Ba3ScAlO6 (Cmcm, No. 63) by r2SCAN meta-GGA → mean separation ⟨d⟩ between scandium and its 5 closest neighbors 2.095 Å
Fe3B4 (Immm, No. 71), S replacing B (9-fold site), on 1 of 20 sublattice sites by PBEsol+DMFT → largest local d moment surviving at long times in the paramagnet 1.093 μ_B, largest instantaneous d-electron local moment 1.959 μ_B
NbPt6Ga (P4/mmm), neutral Pt-on-Ga antisite, 32-atom cell by r2SCAN meta-GGA → density of states within about 0.4 eV of the Fermi energy 0.511 states/eV per atom
Rh2Cu2Zn3 (0001) surface (R-3m, No. 166), 12.0 Å thin film by HSE06 hybrid DFT → calculated bandgap 0.00 eV
Sc3AsS2 (C2/m) by r2SCAN meta-GGA → cell length a 6.501 Å, cell parameter along the b axis 11.23 Å, c 3.754 Å, mass density 4.065 g/cm3, ⟨d_NN⟩ 2.642 Å, mean separation ⟨d⟩ between sulfur and its 6 closest neighbors 2.647 Å
In2Ga4AsSb5 (P3m1, No. 156), Sn replacing Sb (site 3 of 5), on 1 of 15 sublattice sites by BEEF-vdW (remark: doubtful: it includes the strain energy of another functional's geometry) → substitution energy 0.77 eV
Cu2GaAlTe4 (I-42m), neutral Te vacancy, 32-atom cell by PBE0 → calculated largest eigenvalue gap in the neighborhood of the Fermi level 1.669 eV, calculated HOMO-LUMO energy gap ΔE_HL 1.669 eV; vs experimental value: Cu2GaAlTe4 (alloy, I-42d): band gap = 1.65 eV (film, optical absorption)
In5P4As (100) surface (I-4, No. 82), 14.0 Å thin film by DFT (PBEsol) → electron affinity χ 3.80 eV
D03 Fe3Ga (Fm-3m, No. 225), Si replacing Fe (next to 8 Fe), Si doping level: 4.17% by DFT (PBEsol) → cell length a 5.658 Å, avg. dopant–NN distance (8 neighbors) 2.390 Å, change in cell volume per atom -0.438 %
ScMoO2 (R-3m, No. 166) by r2SCAN meta-GGA → volume 12.6 A^3/atom
CaMg2S3 (010) surface (Immm, No. 71), 8.1 Å thin film by SCAN+rVV10 → ionization potential 5.49 eV
Au3InSbBi (P2_1/m, No. 11), neutral Sb monovacancy, 24-atom host supercell by HSE06 hybrid DFT → density of states within about 0.4 eV of the Fermi energy 0.362 states/eV per atom
Ga2TeS (Cm), neutral Ga vacancy (site 1 of 6), 36-atom cell by rMS-RPBEl → calculated largest eigenvalue gap in the neighborhood of the Fermi level 1.418 eV, calculated HOMO-LUMO energy gap ΔE_HL 0.000 eV
Ba3SrNb2O9 (P-3m1), Sn substituting for Nb, 1 in 4 by r2SCAN+D3(BJ)-ATM → cell spin magnetic moment 1 μ_B, highest spin magnetic moment among all atomic sites 0.311 μ_B
Nb3Ni5Sb5 (C2, No. 5), Mo replacing Nb (site 1 of 2), on 1 of 6 sublattice sites by r2SCAN+rVV10 → calculated largest eigenvalue gap in the neighborhood of the Fermi level 0.481 eV, calculated HOMO-LUMO energy gap ΔE_HL 0.000 eV
CdHg5Te6 (P3m1), neutral Hg vacancy (site 4 of 5), 36-atom cell, from the pure elements by PET-OMat-S (machine-learned potential) → formation energy E_f 1.41 eV
BaIr2Sn2 (P4/nmm), (100) surface, 4.5 Å film by r2SCAN meta-GGA → density of states within about 0.2 eV of the Fermi energy 0.529 states/eV per atom
Pb4GeTe5 (110) surface (I4, No. 79), 14.2 Å thin film by PET-OMat-S (machine-learned potential) → specific surface energy 0.21 J/m2
SnGe9Si2 (Cm, No. 8), neutral Ge monovacancy (site 5 of 9), 36-atom supercell, referenced to the pure elements by r2SCAN+SOC (remark: doubtful: it includes the strain energy of another functional's geometry) → formation energy E_f 2.94 eV
KBa3Nb4O12 (P4/mmm), C substituting for O (site 3 of 3), 1 in 24 by HSE06 hybrid DFT → density of states within about 0.4 eV of the Fermi energy 0.159 states/eV per atom
ScAgGe (11-20) surface (P-6m2, No. 187), 10.8 Å thin film by HSE06 hybrid DFT → calculated bandgap 0.00 eV
SnGe3Si12 (P1), neutral Si vacancy (site 2 of 12), 48-atom cell by DFT-LDA (remark: doubtful) → cell spin magnetic moment 0.000 μ_B
ZrTi2Nb2N5 (110) surface (I4mm, No. 107), 6.5 Å thin film by HSE06 hybrid DFT (remark: doubtful: it includes the strain energy of another functional's geometry) → specific surface energy 1.41 J/m2
NbCu2 (P6/mmm, No. 191) by WC → density of states within about 0.2 eV of the Fermi energy 0.297 states/eV per atom, ⟨v_F⟩ 5.489 10⁵ m/s
NiCu (001) surface (I4_1/amd, No. 141), 12.2 Å thin film by PET-OMat-S (machine-learned potential) → specific surface energy 2.08 J/m2
Ta2NbW3C6 (Cm, No. 8), neutral W monovacancy (site 2 of 3), 24-atom host supercell by r2SCAN meta-GGA → density of states within about 0.4 eV of the Fermi energy 0.373 states/eV per atom
CsAg3Se2 (100) surface (C2/m, No. 12), 15.2 Å thin film by HSE06 hybrid DFT → ⟨d_NN⟩ 2.812 Å, film thickness t from the outermost nuclear positions 13.62 Å, min. internuclear distance 2.540 Å
GaBPSb (P3m1, No. 156) by r2SCAN meta-GGA → cell length a 3.757 Å, c 6.288 Å
MgCdSSe (100) surface (Pmn2_1, No. 31), 10.4 Å thin film by rev-vdW-DF2 → ionization potential 6.17 eV
Sc2Pt2Ga (100) surface (Immm, No. 71), 8.5 Å thin film by r2SCAN+SOC → density of states within about 0.2 eV of the Fermi energy 0.652 states/eV per atom
Sc4Rh2PdZn (R-3m, No. 166) by MVS → density of states within about 0.4 eV of the Fermi energy 0.570 states/eV per atom
PtPd2Ni5 (Pmm2), neutral Pd-on-Pt antisite, 32-atom cell by r2SCAN meta-GGA → highest spin magnetic moment among all atomic sites 0.923 μ_B